{"compound": "VPtAl", "space_group": "P63/mmc", "method": "r2SCAN", "highest magnetic moment on any atom [Bohr magnetons]": 1.91, "magnetic polarization J [T]": 0.00, "absolute DOS spin polarization at EF [%]": 0.00, "E(lowest non-FM order) − E(FM) [meV per magnetic atom]": -166}
{"compound": "CrUO4", "space_group": "Pbcn", "method": "r2SCAN", "highest magnetic moment on any atom [Bohr magnetons]": 2.34, "magnetic polarization J [T]": 0.64, "E(lowest non-FM order) − E(FM) [meV per magnetic atom]": 5}
{"compound": "ZnV3O7", "space_group": "Pnma", "method": "r²SCAN+U", "highest magnetic moment on any atom [Bohr magnetons]": 0.73, "magnetic polarization J [T]": 0.26, "E(lowest non-FM order) − E(FM) [meV per magnetic atom]": 1}
{"compound": "Ag2Mg2F7", "space_group": "Fd-3m", "method": "r2SCAN", "highest magnetic moment on any atom [Bohr magnetons]": 0.34, "magnetic polarization J [T]": 0.09, "absolute DOS spin polarization at EF [%]": 100, "E(lowest non-FM order) − E(FM) [meV per magnetic atom]": 7}
{"compound": "MnFeB", "space_group": "C2/m", "method": "r2SCAN", "highest magnetic moment on any atom [Bohr magnetons]": 2.55, "magnetic polarization J [T]": 0.00, "absolute DOS spin polarization at EF [%]": 0.00, "E(lowest non-FM order) − E(FM) [meV per magnetic atom]": -5}
{"compound": "La2FeAlO6", "space_group": "R-3", "method": "r2SCAN", "highest magnetic moment on any atom [Bohr magnetons]": 3.91, "magnetic polarization J [T]": 0.00, "E(lowest non-FM order) − E(FM) [meV per magnetic atom]": -17}
{"compound": "Sr2FeN2", "space_group": "P-1", "method": "r2SCAN", "remark": "the magnetic order is undecided", "highest magnetic moment on any atom [Bohr magnetons]": 2.62, "magnetic polarization J [T]": 0.05, "E(lowest non-FM order) − E(FM) [meV per magnetic atom]": -194}
{"compound": "NbVInC", "space_group": "P-3m1", "method": "r2SCAN", "remark": "the magnetic order is undecided", "highest magnetic moment on any atom [Bohr magnetons]": 0.32, "magnetic polarization J [T]": 0.00, "absolute DOS spin polarization at EF [%]": 0.00, "E(lowest non-FM order) − E(FM) [meV per magnetic atom]": -2}
{"compound": "HoFe6Ga6", "space_group": "Immm", "method": "r2SCAN", "remark": "4f moments left out", "highest magnetic moment on any atom [Bohr magnetons]": 2.45, "magnetic polarization J [T]": 0.83, "absolute DOS spin polarization at EF [%]": 49, "E(lowest non-FM order) − E(FM) [meV per magnetic atom]": 7}
{"compound": "Mn3Al2Ge", "space_group": "C2/m", "method": "r2SCAN", "highest magnetic moment on any atom [Bohr magnetons]": 3.23, "magnetic polarization J [T]": 0.00, "absolute DOS spin polarization at EF [%]": 0.00, "E(lowest non-FM order) − E(FM) [meV per magnetic atom]": -76}
{"compound": "NaPd6PuO8", "space_group": "Pm-3", "method": "r2SCAN", "highest magnetic moment on any atom [Bohr magnetons]": 3.89, "magnetic polarization J [T]": 0.26, "absolute DOS spin polarization at EF [%]": 64, "E(lowest non-FM order) − E(FM) [meV per magnetic atom]": 4}
{"compound": "HfV2O6", "space_group": "Pbcn", "method": "HSE06", "remark": "the magnetic order is undecided", "highest magnetic moment on any atom [Bohr magnetons]": 0.75, "magnetic polarization J [T]": 0.26, "E(lowest non-FM order) − E(FM) [meV per magnetic atom]": 0.0}
{"compound": "W2MnB2", "space_group": "P4/mbm", "method": "r2SCAN", "highest magnetic moment on any atom [Bohr magnetons]": 2.43, "magnetic polarization J [T]": 0.00, "absolute DOS spin polarization at EF [%]": 0.00, "E(lowest non-FM order) − E(FM) [meV per magnetic atom]": -37}
{"compound": "Hf6CN2", "space_group": "P-31m", "method": "r2SCAN", "highest magnetic moment on any atom [Bohr magnetons]": 0.04, "magnetic polarization J [T]": 0.07, "absolute DOS spin polarization at EF [%]": 3}
{"compound": "Mn3As", "space_group": "Cmcm", "method": "r2SCAN", "highest magnetic moment on any atom [Bohr magnetons]": 3.93, "magnetic polarization J [T]": 0.00, "absolute DOS spin polarization at EF [%]": 0.00}
{"compound": "PbCrO(BO3)", "space_group": "Pnma", "method": "r²SCAN+U", "highest magnetic moment on any atom [Bohr magnetons]": 2.40, "magnetic polarization J [T]": 0.00, "E(lowest non-FM order) − E(FM) [meV per magnetic atom]": -1}
{"compound": "MnRhGe", "space_group": "Pnma", "method": "r2SCAN", "highest magnetic moment on any atom [Bohr magnetons]": 3.90, "magnetic polarization J [T]": 1.02, "absolute DOS spin polarization at EF [%]": 3, "E(lowest non-FM order) − E(FM) [meV per magnetic atom]": 27}
{"compound": "L12 MnZn3", "space_group": "Pm-3m", "method": "r2SCAN", "highest magnetic moment on any atom [Bohr magnetons]": 3.56, "magnetic polarization J [T]": 0.00, "absolute DOS spin polarization at EF [%]": 0.00, "E(lowest non-FM order) − E(FM) [meV per magnetic atom]": -39, "experiment": "MnZn3 (α): ordered moment = 2.5 μB (for Mn, neutron diffraction)"}
{"compound": "Mg3MnO4", "space_group": "I4/mmm", "method": "r²SCAN+U", "highest magnetic moment on any atom [Bohr magnetons]": 4.16, "magnetic polarization J [T]": 0.00, "E(lowest non-FM order) − E(FM) [meV per magnetic atom]": -48}
{"compound": "Sr5Tl3", "space_group": "I4/mcm", "method": "r2SCAN", "highest magnetic moment on any atom [Bohr magnetons]": 0.20, "magnetic polarization J [T]": 0.00, "absolute DOS spin polarization at EF [%]": 0.00, "E(lowest non-FM order) − E(FM) [meV per magnetic atom]": -16}
{"compound": "Co2P5O15", "space_group": "P2/c", "method": "r²SCAN+U", "remark": "the magnetic order is undecided", "highest magnetic moment on any atom [Bohr magnetons]": 2.86, "magnetic polarization J [T]": 0.00, "absolute DOS spin polarization at EF [%]": 0.00, "E(lowest non-FM order) − E(FM) [meV per magnetic atom]": -2}
{"compound": "Ba2CuO3", "space_group": "Immm", "method": "r²SCAN+rVV10", "highest magnetic moment on any atom [Bohr magnetons]": 0.41, "magnetic polarization J [T]": 0.00, "E(lowest non-FM order) − E(FM) [meV per magnetic atom]": -50}
{"compound": "Zr4Co2In5", "space_group": "P2/m", "method": "r2SCAN", "highest magnetic moment on any atom [Bohr magnetons]": 1.07, "magnetic polarization J [T]": 0.00, "absolute DOS spin polarization at EF [%]": 0.00, "E(lowest non-FM order) − E(FM) [meV per magnetic atom]": -35}
{"compound": "Gd4AsSe3", "space_group": "R-3m", "method": "r2SCAN", "highest magnetic moment on any atom [Bohr magnetons]": 7.05, "magnetic polarization J [T]": 0.00, "absolute DOS spin polarization at EF [%]": 0.00, "E(lowest non-FM order) − E(FM) [meV per magnetic atom]": -40}
{"compound": "Bi2FeGaO6", "space_group": "R3", "method": "r²SCAN+U", "highest magnetic moment on any atom [Bohr magnetons]": 3.93, "magnetic polarization J [T]": 0.00, "E(lowest non-FM order) − E(FM) [meV per magnetic atom]": -17}
{"compound": "Rb4RuO5", "space_group": "C2", "method": "r2SCAN", "highest magnetic moment on any atom [Bohr magnetons]": 0.87, "magnetic polarization J [T]": 0.00}
{"compound": "DyCo4B", "space_group": "P6/mmm", "method": "r2SCAN", "remark": "4f moments left out; the magnetic order is undecided", "highest magnetic moment on any atom [Bohr magnetons]": 1.91, "magnetic polarization J [T]": 0.71, "absolute DOS spin polarization at EF [%]": 29, "experiment": "saturation moment per atom = 0.983 μB"}
{"compound": "TiPo", "space_group": "P63/mmc", "method": "r2SCAN", "highest magnetic moment on any atom [Bohr magnetons]": 1.55, "magnetic polarization J [T]": 0.00, "absolute DOS spin polarization at EF [%]": 0.00}
{"compound": "Ti3InO", "space_group": "Cmcm", "method": "r2SCAN", "remark": "the magnetic order is undecided", "highest magnetic moment on any atom [Bohr magnetons]": 0.18, "magnetic polarization J [T]": 0.00, "absolute DOS spin polarization at EF [%]": 0.00, "E(lowest non-FM order) − E(FM) [meV per magnetic atom]": -1}
{"compound": "BaCu4TiO(PO4)4", "space_group": "P4212", "method": "r²SCAN+U", "highest magnetic moment on any atom [Bohr magnetons]": 0.73, "magnetic polarization J [T]": 0.00, "E(lowest non-FM order) − E(FM) [meV per magnetic atom]": -4, "experiment": "ordered moment = 0.8 μB (for Cu, on each Cu site, at 1.5 K, by neutron diffraction, on a powder)"}
{"compound": "Mn3Sn", "space_group": "Fm-3m", "method": "r2SCAN", "highest magnetic moment on any atom [Bohr magnetons]": 3.98, "magnetic polarization J [T]": 0.60, "absolute DOS spin polarization at EF [%]": 56, "E(lowest non-FM order) − E(FM) [meV per magnetic atom]": -154, "experiment": "Mn3Sn (P63/mmc): ordered moment = 2.54 μB (single crystal, for Mn, single-crystal neutron diffraction at 300 K)"}
{"compound": "ScHf2NbCo8", "space_group": "R3m", "method": "r2SCAN", "highest magnetic moment on any atom [Bohr magnetons]": 1.42, "magnetic polarization J [T]": 0.62, "absolute DOS spin polarization at EF [%]": 18, "E(lowest non-FM order) − E(FM) [meV per magnetic atom]": 11}